Task: estimate the GW (G₀W₀@HSE06) result for NaInTiF6 (space group No. 149).
Answer: calculated min. direct gap 6.551 eV

Q: What does r2SCAN give for Sr6ZrO8 (space group No. 225) (uniaxially strained by +4.5% along [111])?
A: The calculated min. direct gap is 4.112 eV.

Q: What does HSE06 give for NaBeAs (space group P4/nmm)?
A: The calculated min. direct gap is 2.054 eV, the directional harmonic mean hole mass ⟨1/mh*⟩⁻¹ is 0.295 m₀, the VRH shear modulus G is 33.77 GPa, the isotropic Young's modulus in the Voigt–Reuss–Hill (VRH) scheme is 82.35 GPa, the elastic stiffness c11 is 124.9 GPa and the elastic stiffness c12 is 22.22 GPa.

Q: What does vdW-DF3-opt2 give for ScNbO4 (space group No. 36)?
A: The calculated min. direct gap is 3.112 eV.
In the lab, ScNbO4 (monoclinic wolframite-type, P2/c) shows a band gap of 4.8 eV (powder, UV-vis diffuse reflectance).

Q: What does r²SCAN0 give for ordered Cd0.125Zn0.875Te (space group No. 156)?
A: The calculated min. direct gap is 2.899 eV.

Q: What does HISS give for SrSbPO6 (space group No. 149)?
A: The calculated min. direct gap is 6.569 eV.

Q: What does HSE06 give for KLiSnS2 (space group No. 12) (at a pressure of 3 GPa)?
A: The calculated min. direct gap is 2.565 eV.

Task: estimate the rSCAN result for Hf2TiSnC4 (space group P3m1).
Answer: calculated min. direct gap 1.393 eV